TiMn2Pt4Ga [Cmmm] | PBE | largest atomic moment: 3.51 μB | magnetisation: 0.00 T | size of the spin polarisation at Fermi level: 0.0 % | lead of parallel spins over the best other order: -81 meV per magnetic atom
MnF$_{2}$ [I4/m] | r2SCAN+U | volume: 16.6 Å³ per atom; vs experimental value: MnF2 (P42/mnm): volume 13.10 Å³/atom (diffraction)
AgVO3 [I41md] | r2SCAN+rVV10 | volume: 12.3 Å³ per atom; vs experimental value: AgVO3 (C2/c): volume 14.08 Å³/atom (diffraction)
CsMnCl$_{4}$ [R$\bar{3}$], element: Mn | PBEsol+U+V (U and V by linear response) | largest moment of an atom by PBEsol+U+V: 3.92 μB
TcO$_{2}$ [P2$_{1}$/c] | r2SCAN+rVV10 | largest atomic moment: 1.14 μB | magnetisation: 0.00 T | lead of parallel spins over the best other order: -110.8 meV per magnetic atom
Ba$_{4}$MnO$_{5}$ [Cmcm] | r2SCAN+U | largest atomic moment: 3.65 μB | magnetisation: 0.00 T | lead of parallel spins over the best other order: -186 meV per magnetic atom
CsP$_{2}$N$_{3}$F$_{2}$ [Pmn2$_{1}$] | r²SCAN | theoretical band gap: 4.18 eV
CsCu$_{3}$Se$_{3}$ [Pm$\bar{3}$n] | r²SCAN | density: 5.85 g/cm³ | energy above competing phases: -25 meV/atom | cohesive energy: 3.40 eV/atom | states at Fermi level: 0.66 per eV per atom
PbO [P4/nmm] | PBE | volume: 23.1 Å³ per atom; vs experimental value: volume 19.65 Å³/atom (30 K, diffraction)
CuRe$_{2}$O$_{8}$ [C2/m] | HSE06 | theoretical least direct gap: 4.13 eV
Ba$_{2}$MnIF$_{5}$ [C2/m] | r²SCAN | volume: 20.9 Å³ per atom
UAs$_{2}$ [Fm$\bar{3}$m] | PBE | density: 8.94 g/cm³ | energy above competing phases: 314 meV/atom | cohesive energy: 4.42 eV/atom | states at Fermi level: 0.73 per eV per atom
TiCl2F [P42/mmc] | r2SCAN+U+rVV10 | exfoliation energy: 3.8 meV/Å²
MnFe$_{2}$O$_{4}$ [Imma] | HSE06 | theoretical least direct gap: 2.39 eV | density: 5.03 g/cm³ | energy above competing phases: 33 meV/atom; vs experimental value: MnFe2O4 (spinel, Fd-3m): density 5 g/cm³ (293 K)
Cs$_{2}$HgGeTe$_{4}$ [I$\bar{4}$2m] | HSEsol | magnetic moment: 0.00 μB per atom
LiCu$_{2}$F$_{6}$ [P4$_{2}$/mnm] | r²SCAN | formation energy: -2.10 eV per atom